Relaxed structures from a DFT study of GaAs (F-43m) with Pb on 6.25% of the Ga sites (1.4×10²¹ cm⁻³); periodic array of neutral dopants, at the undoped r2SCAN lattice

They can include metastable forms, forms that only their symmetry keeps from distorting, and reference structures, such as a clean host or a free molecule. Many lattices were held, and may come from another functional.

A doped cell (Ga15PbAs16), relaxed in r2SCAN on the undoped crystal's lattice:
{"group": "I-43m", "cell": {"a": 11.336}, "sites": [["As", "8c", 0.1383, 0.1383, 0.1383], ["As", "24g", 0.1232, 0.1232, 0.6254], ["Ga", "6b", 0, 0, 0.5], ["Ga", "24g", 0.0003, 0.2537, 0.7463], ["Pb", "2a", 0, 0, 0]]}

A doped cell (Ga15PbAs16, net moment 0.7 μB), relaxed in r2SCAN on the undoped crystal's lattice:
{"group": "I-43m", "cell": {"a": 11.336}, "sites": [["As", "8c", 0.1388, 0.1388, 0.1388], ["As", "24g", 0.1231, 0.1231, 0.6254], ["Ga", "6b", 0, 0, 0.5], ["Ga", "24g", 0.0002, 0.2538, 0.7462], ["Pb", "2a", 0, 0, 0]]}
